Calculated properties

| Crystal | Symmetry | Case | Method | Remark | Result | measured |
|---|---|---|---|---|---|---|
| cubic GaAl3Sb4 | P-43m, cubic | - | HSE06 | doubtful: it includes the strain energy of another functional's geometry | energy of mixing ΔE_mix (reference states: AlSb and GaSb, both in space group F-43m) 1.303 meV/atom | - |
| tetragonal Ni2Fe(110) | I4/mmm, tetragonal | t_film = 5.3 Å | PBE | - | average distance from each atom to its closest neighbor 2.467 Å; slab thickness between the outermost nuclei 3.550 Å; separation of the closest pair of atoms 2.457 Å | - |
| monoclinic In2Ga2AsSb3 | Cm, monoclinic | - | PBEsol | - | mean interatomic distance between indium and its 4 nearest neighbouring atoms 2.750 Å | - |
| monoclinic Bi3SbTe6 | Cm, monoclinic | neutral interstitial Te (Te_i), 30-atom host supercell, chemical potentials taken from the elemental phases | r2SCAN+D3(BJ) | - | formation energy 1.67 eV | - |
| orthorhombic PdCoGe2 | Pmn21, orthorhombic | - | PBEsol | - | a-axis lattice constant 3.402 Å; b 5.498 Å; c-axis length 6.099 Å; D_calc 9.043 g/cc; average distance from each atom to its closest neighbor 2.381 Å; separation of the closest pair of atoms 2.376 Å | - |
| monoclinic InAlPAs | Pm, monoclinic | - | PBE | - | energy of mixing ΔE_mix (reference states: In2PAs and Al2PAs, both in space group R3m) 15.35 meV/atom | - |
| cubic Pb3SnTe4 | Pm-3m, cubic | - | r2SCAN+rVV10 | - | compression modulus 45 GPa | - |
| Ag3Cu3In2 | Pmm2 | - | PET-OMat-S (machine-learned potential) | doubtful: it relaxed to a cell whose proportions differ from the given one's by over 8% | enthalpy of formation 0.15 eV atom⁻¹ | - |
| rhombohedral InTiO3 | R3c, rhombohedral | - | MACE-MPA-0 (machine-learned potential) | - | Debye temperature from elastic constants 429.6 K | - |
| BN | P-6m2 | neutral N vacancy (site 2 of 2), 48-atom cell | rev-vdW-DF2 | doubtful: the moment doesn't fit the electron count, so bands are partly filled on this k-mesh | cell spin magnetic moment 0.777 μB; max. atomic spin moment ms 0.076 μB | - |
| TiSn2Se6 | - | I substituting for Se (next to 3 Sn) in a sheet, 1 in 18 | MACE-MPA-0 (machine-learned potential) | - | substitutional energy -0.32 eV | - |
| MnP | - | film, in (100) orientation,, approximately 8 Å thick, with Te on the outermost P sites | LDA | - | work function 4.69 eV | - |
| monoclinic Ga4CaO7 | C2/c, monoclinic | neutral Ga vacancy (VGa) (site 1 of 2), supercell size: 24 atoms | PBE | - | max. atomic spin moment ms 0.630 μB | - |
| orthorhombic LaSO | Cmce, orthorhombic | N at the S position (NS), 8.33% N doping | AM05 | doubtful | theoretical largest Eg near the Fermi energy 0.851 eV | LaSO (Cmce): optical gap = 2.56 eV (the onset of absorption within the sulphur pairs, at an unstated temperature, by diffuse reflectance, on a powder) |
| ilmenite-type TaLiO3 | - | - | MACE-MPA-0 (machine-learned potential) | - | elastic stiffness constant C44 19.36 GPa | - |
| LiNiO2 | I41/amd | Mg substituting for Li, 1 in 8 | PBE | - | a-axis lattice constant 4.048 Å; c-axis length 8.268 Å; ⟨d⟩ from the doped site to its 4 NNs 2.034 Å; lattice volume change on a per-atom basis 1.299 % | - |
| cubic KI | Fm-3m, cubic | - | PBE | - | enthalpy of formation -1.59 eV atom⁻¹ | formation enthalpy = -1.6979 eV/atom (298 K) |
| Ni2CuSn | Ama2 | (100) surface, 8.5 Å film | r2SCAN+rVV10 | - | N(E) within ~0.2 eV of EF 0.630 states/eV per atom | - |
| Ag3NbTe2S2 | Cmm2 | - | r2SCAN | - | volume per atom 30.0 Å³ per atom | - |
| zinc-blende HfC | F-43m | neutral Hf interstitial, 32-atom cell, Hf-rich | vdW-DF-cx | doubtful: it includes the strain energy of another functional's geometry | formation energy 2.70 eV | - |
| Sc3InN4 | I4/mmm | (100) surface, 6.8 Å film | AM05 | - | theoretical VBM–CBM gap 1.24 eV | - |
| trigonal Cd3SSeTe | P3m1, trigonal | - | PBE | - | a-axis lattice constant 4.421 Å; c-axis length 21.69 Å | - |
| monoclinic GeSi3 | Pm, monoclinic | - | r2SCAN | - | theoretical largest Eg near the Fermi energy 0.691 eV; theoretical HOMO-LUMO gap 0.691 eV | - |
| CaAl2Si2 | P-3m1 | Pb substituting for Al, 1 in 12 | PBE | - | substitutional energy 1.49 eV | - |
| rhombohedral AlGaO3 | R3, rhombohedral | N at the O position (NO) (site 2 of 2), 1 of 24 replaced | HSE06@PBE | doubtful | theoretical largest Eg near the Fermi energy 2.784 eV | AlGaO3 (alloy, R-3c): band gap = 6.45 eV (film, XPS energy-loss onset) |
| tetragonal Ti2CaSrO6(100) | I-42m, tetragonal | t_film = 5.4 Å | PBE | - | ionization potential (IP) 5.39 eV | - |
| rhombohedral WS2 | - | atomically thin sheet, 1L nanosheet | r2SCAN+rVV10 | - | E_vac − E_CBM 3.82 eV | - |
| trigonal HfSTe | P3m1, trigonal | atomically thin sheet, 5 monolayers | PBE+D3(BJ) | - | energy of cleavage 0.46 J/m² | - |
| SnSi2CGe2 | P3m1 | Bi substituting for Sn, 1 in 4 | PBE | doubtful: the moment doesn't fit the electron count, so bands are partly filled on this k-mesh | cell spin magnetic moment 0.638 μB; max. atomic spin moment ms 0.049 μB | - |
| Li3FeN2 | C2/c | Cu substituting for Li (next to 2 Fe, 4 Li and 4 N), 1 in 12 | PBE | - | substitutional energy 1.95 eV | - |
| monoclinic Al5Ga | C2/m, monoclinic | - | PBEsol | - | enthalpy of formation 0.01 eV atom⁻¹ | - |
| monoclinic Pb5S2Se3 | C2/m, monoclinic | - | PBE | - | a-axis lattice constant 14.38 Å; b 4.338 Å; c-axis length 10.62 Å; lattice angle β of the conventional cell 119.5 ° | - |